[rev-vdW-DF2] r-BN in R3m, -2% uniaxial strain along [11-20] (remark: without LO-TO splitting): highest Γ-point phonon frequency = 1404 cm-1; vs experimental value: unstrained BN (rhombohedral, ABC stacking, R3m): highest zone-centre phonon 1366 cm⁻¹ (powder, Raman spectroscopy)
[MACE-MPA-0 (machine-learned potential)] trigonal Ru3Rh2Ag in P3m1, no. 156 (remark: without LO-TO splitting): highest Γ-point phonon frequency = 198 cm-1
[r²SCAN] tetragonal PdAg8 in I4/mmm, no. 139 (remark: without LO-TO splitting): highest Γ-point phonon frequency = 154 cm-1
[rVV10] hexagonal CsScS2 in P63/mmc, no. 194, -3% uniaxial strain along [1-100] (remark: without LO-TO splitting): highest Γ-point phonon frequency = 356 cm-1
[HSEsol] tetragonal NbGa3 in I4/mmm, no. 139, +1.6% uniaxial strain along [001] (remark: without LO-TO splitting): highest Γ-point phonon frequency = 260 cm-1
[r²SCAN] monoclinic FrAgCu2Se2 in C2/m, no. 12, +2% biaxial strain in the (010) plane (remark: without LO-TO splitting): highest Γ-point phonon frequency = 326 cm-1
[r²SCAN] tetragonal SrAgF4 in I4/mcm, no. 140, on the lattice of CaAgF4 (remark: without LO-TO splitting): highest Γ-point phonon frequency = 479 cm-1
[PBEsol] tetragonal LaOsSi3 in I4mm, no. 107 (remark: without LO-TO splitting): highest Γ-point phonon frequency = 402 cm-1
[GFN1-xTB (tight binding)] orthorhombic SnGeSi6 in Pmm2, no. 25, at 4 GPa (remark: without LO-TO splitting): highest Γ-point phonon frequency = 502 cm-1
[HSE06] tetragonal Hf3AgGa2 in P4/mmm, no. 123 (remark: without LO-TO splitting): highest Γ-point phonon frequency = 200 cm-1
[GFN1-xTB (tight binding)] anti-CdI2-type Ti2O, +2% uniaxial strain along [1-100] (remark: without LO-TO splitting): highest Γ-point phonon frequency = 342 cm-1
[PBEsol] orthorhombic ZrGeO4 in Cmmm, no. 65, +1.5% biaxial strain in the (001) plane (remark: without LO-TO splitting): highest Γ-point phonon frequency = 754 cm-1; vs experimental value: unstrained ZrGeO4 (I41/a): highest zone-centre phonon 802 cm⁻¹ (powder, Raman spectroscopy)
[HSE06] monoclinic BaPb2V6O18 in C2, no. 5, +3% shear strain between [001] and [010] (remark: without LO-TO splitting): highest Γ-point phonon frequency = 1022 cm-1
[PBEsol] Ag2TiSe3 in Imm2, on the lattice of Ag2SnSe3 (remark: without LO-TO splitting): highest Γ-point phonon frequency = 313 cm-1
[r2SCAN+D3(BJ)] NaRa2O6Br in Fm-3m, on the lattice of NaRa2O6I (remark: without LO-TO splitting): highest Γ-point phonon frequency = 610 cm-1
[HSE06] Heusler MnFe2Si, +0.8% biaxial strain in the (110) plane (remark: doubtful; without LO-TO splitting): highest Γ-point phonon frequency = 337 cm-1
[PET-OMat-S (machine-learned potential)] orthorhombic CuGe2Te3 in Imm2, no. 44 (remark: without LO-TO splitting): highest Γ-point phonon frequency = 155 cm-1
[r²SCAN] KTe in Pbam (remark: without LO-TO splitting): highest Γ-point phonon frequency = 158 cm-1
[SevenNet-0+D3(BJ) (machine-learned potential)] Rb2LiRhBr6 in P-3m1 (remark: without LO-TO splitting): highest Γ-point phonon frequency = 227 cm-1
[Stillinger-Weber (force field)] tetragonal Cd2ZnSeTe2 in I-4m2, no. 119, +1.2% shear strain between [001] and [100] (remark: without LO-TO splitting): highest Γ-point phonon frequency = 266 cm-1
[PET-OMat-S (machine-learned potential)] Rb2Cu2HfS4 in C222 (remark: without LO-TO splitting): highest Γ-point phonon frequency = 381 cm-1
[LDA] double perovskite Ba2LuTaO6 (remark: without LO-TO splitting): highest Γ-point phonon frequency = 847 cm-1
[GFN1-xTB (tight binding)] trigonal InGa5P5Sb in P3m1, no. 156, +1.2% biaxial strain in the (0001) plane (remark: without LO-TO splitting): highest Γ-point phonon frequency = 360 cm-1
[PBEsol] rhombohedral MgZrN2 in R-3m, no. 166, -2% biaxial strain in the (0001) plane (remark: without LO-TO splitting): highest Γ-point phonon frequency = 649 cm-1
[PBEsol] Cu2GeSiAs4 in I-42m (remark: without LO-TO splitting): highest Γ-point phonon frequency = 406 cm-1
[r²SCAN] HfCu3S4 in P-43m, on the lattice of HfAg3S4 (remark: without LO-TO splitting): highest Γ-point phonon frequency = 391 cm-1
[r2SCAN+D3(BJ)] CdI2-type ZrTe2, +3% uniaxial strain along [11-20], other dimensions held (remark: without LO-TO splitting): highest Γ-point phonon frequency = 210 cm-1
[CHGNet 0.3.0 (machine-learned potential)] Mn2CoIn in F-43m (remark: not the ground state; without LO-TO splitting): highest Γ-point phonon frequency = 193 cm-1
[Stillinger-Weber (force field)] Hg5S4Te in I-4m2 (remark: without LO-TO splitting): highest Γ-point phonon frequency = 345 cm-1
[SevenNet-l3i5 (machine-learned potential)] cubic ZrCr2 in Fd-3m, no. 227, on the lattice of TaCr2 (remark: without LO-TO splitting): highest Γ-point phonon frequency = 420 cm-1
[HSE06] orthorhombic PtPd5 in Cmmm, no. 65 (remark: without LO-TO splitting): highest Γ-point phonon frequency = 221 cm-1
[PBEsol] rhombohedral HgBiAs in R3m, no. 160 (remark: without LO-TO splitting): highest Γ-point phonon frequency = 163 cm-1